{"compound": "reidite (ZrSiO4)", "space_group": "I41/a", "system": "(110) biaxial strain, ε = -0.75%", "method": "rigid-ion Morse (force field)", "strain-induced change in total energy [meV/atom]": 1.755, "mean biaxial stress (tension positive) [GPa]": -3.809}
{"compound": "Ti3Pt2Ni", "space_group": "P21/m", "method": "GGA-PBEsol", "volume [Å³ per atom]": 15}
{"compound": "Nb3W4Mo", "space_group": "I4/mmm", "system": "I4/mmm ordered phase, 50% dissimilar pairs", "method": "SCAN+rVV10", "DOS within ~0.4 eV of EF [states/eV per atom]": 0.507}
{"compound": "PbCd6S3Se4", "space_group": "R3m", "method": "PET-OMAD-S (machine-learned potential)", "E_f [eV/atom]": -0.5}
{"compound": "Li2AlGaSe4", "space_group": "I-4", "method": "PET-OMAD-S (machine-learned potential)", "volume [Å³ per atom]": 23}
{"compound": "Ti2Co4AgIr", "space_group": "P4/mmm", "method": "r²SCAN", "theoretical density [g/cc]": 10.46, "mean nearest-neighbour distance [Å]": 2.577, "cell parameter a [Å]": 3.754, "unit-cell edge length c [Å]": 7.116, "⟨dNN⟩ (Ag site, 12-fold coordination) [Å]": 2.621}
{"compound": "MgZn3O4", "space_group": "Pm", "method": "GW (G0W0 from PBE)", "theoretical bandgap energy [eV]": 2.6, "measured": "MgZn3O4 (alloy, P63mc): band gap = 3.83 eV (film, optical absorption)"}
{"compound": "WMo3VC5", "space_group": "Amm2", "system": "uniaxial [001] strain of -1%", "method": "r²SCAN", "longest W–neighbour distance in the first coordination sphere [Å]": 2.186, "average lateral strain [%]": 0.240}